Calculated properties

With PET-MAD-S 1.6+D3(BJ) (machine-learned potential), we obtain for N2NbTa (Imm2, orthorhombic) a frequency of the lowest Γ-point optical mode (negative values denote imaginary frequencies) of 189.8 cm^-1.

With MACE-MPA-0 (machine-learned potential), we obtain for InAl5 (P2/m) a frequency of the lowest Γ-point optical mode (negative values denote imaginary frequencies) of 60.14 cm^-1.

Calculations on Al5GaP2Sb4 (Cm, monoclinic) with PET-OMat-S (machine-learned potential) yield a frequency of the lowest Γ-point optical mode (negative values denote imaginary frequencies) of 46.26 cm^-1.

With DFT-PBE, we obtain for ScGaN2 (R-3m) (+1% biaxial strain in the (0001) plane, other dimensions held) a frequency of the lowest Γ-point optical mode (negative values denote imaginary frequencies) of 117.3 cm^-1 and a ⟨ε∞⟩ of 9.223.

Calculations on C2SiTi (R3m, rhombohedral) with DFT-PBE yield a frequency of the lowest Γ-point optical mode (negative values denote imaginary frequencies) of 172.0 cm^-1.

With PET-OMat-S (machine-learned potential), we obtain for a sheet of BiSbSe2Te (-2% biaxial strain in its plane) a frequency of the lowest Γ-point optical mode (negative values denote imaginary frequencies) of 43.10 cm^-1.

With DFT-PBEsol, we obtain for L10 GaTi a frequency of the lowest Γ-point optical mode (negative values denote imaginary frequencies) of 203.0 cm^-1.

With DFT-PBEsol, we obtain for CdO (F-43m) (+2% biaxial strain in the (110) plane) a frequency of the lowest Γ-point optical mode (negative values denote imaginary frequencies) of 315.5 cm^-1.

With DFT-PBE, we obtain for beta-NaFeO2-type InLiS2 a frequency of the lowest Γ-point optical mode (negative values denote imaginary frequencies) of 55.58 cm^-1.

Calculations on Al2AsP (Pm, monoclinic) (on the lattice of Ga2PAs) with PET-OMat-S (machine-learned potential) yield a frequency of the lowest Γ-point optical mode (negative values denote imaginary frequencies) of 69.54 cm^-1.

With PET-OMat-S (machine-learned potential), we obtain for Ta2Nb2ZrWN6 (P-6) a frequency of the lowest Γ-point optical mode (negative values denote imaginary frequencies) of 156.5 cm^-1.

With PBE+D3(BJ), we obtain for BiClTe (P6_3mc, hexagonal) a frequency of the lowest Γ-point optical mode (negative values denote imaginary frequencies) of 20.48 cm^-1.

Calculations on rock-salt HfC (Fm-3m) (-3% uniaxial strain along [001]) with DFT-r2SCAN yield a frequency of the lowest Γ-point optical mode (negative values denote imaginary frequencies) of 395.2 cm^-1.

With PET-MAD-S 1.6 (machine-learned potential), we obtain for B3Ru2 (P6_3/mmc, hexagonal) a frequency of the lowest Γ-point optical mode (negative values denote imaginary frequencies) of 106.8 cm^-1.

Calculations on GeSi3 (P2/m, monoclinic) with SevenNet-0 (machine-learned potential) yield a frequency of the lowest Γ-point optical mode (negative values denote imaginary frequencies) of 100.2 cm^-1.

Calculations on NbO6Pb2Sn (I4mm, tetragonal) with SevenNet-0 (machine-learned potential) (remark: doubtful: it relaxed to a cell whose proportions differ from the given one's by over 8%) yield a frequency of the lowest Γ-point optical mode (negative values denote imaginary frequencies) of -80.50 cm^-1.

Calculations on AlO6Sc3 (R3, rhombohedral) with DFT-PBE yield a frequency of the lowest Γ-point optical mode (negative values denote imaginary frequencies) of 206.6 cm^-1, a ⟨ε∞⟩ of 4.503, a polarization-averaged long-wavelength refractive index of 2.122 and a birefringence (ne − no) of -0.073.

Calculations on CdHgTe2 (P3m1, trigonal) with DFT (LDA) yield a frequency of the lowest Γ-point optical mode (negative values denote imaginary frequencies) of 22.33 cm^-1.

Calculations on Ge3Si (R3m, rhombohedral) (+2.4% shear strain between [0001] and [11-20]) with Tersoff (force field) yield a frequency of the lowest Γ-point optical mode (negative values denote imaginary frequencies) of 118.0 cm^-1.

With LDA+SOC, we obtain for GeSi2Sn (P3m1, trigonal) a frequency of the lowest Γ-point optical mode (negative values denote imaginary frequencies) of 51.26 cm^-1.

Calculations on B3 AlP (+1.6% biaxial strain in the (110) plane) with DFT-PBEsol yield a frequency of the lowest Γ-point optical mode (negative values denote imaginary frequencies) of 420.3 cm^-1, a ⟨ε∞⟩ of 8.359 and a polarization-averaged long-wavelength refractive index of 2.891. In experiments on unstrained AlP (F-43m), the electronic permittivity is 7.54 and the refractive index is 2.97 (at the band-gap energy).

With PBE+D3(BJ), we obtain for PbSnCl6 (R3) a frequency of the lowest Γ-point optical mode (negative values denote imaginary frequencies) of 37.90 cm^-1, a ⟨ε∞⟩ of 3.590 and a polarization-averaged long-wavelength refractive index of 1.895.

Calculations on AlBi2O6Sc (R3, rhombohedral) with DFT-PBEsol yield a frequency of the lowest Γ-point optical mode (negative values denote imaginary frequencies) of 97.65 cm^-1.

With DFT-r2SCAN, we obtain for CrCuS2 (R3m, rhombohedral) (+3% biaxial strain in the (0001) plane) a frequency of the lowest Γ-point optical mode (negative values denote imaginary frequencies) of 67.01 cm^-1.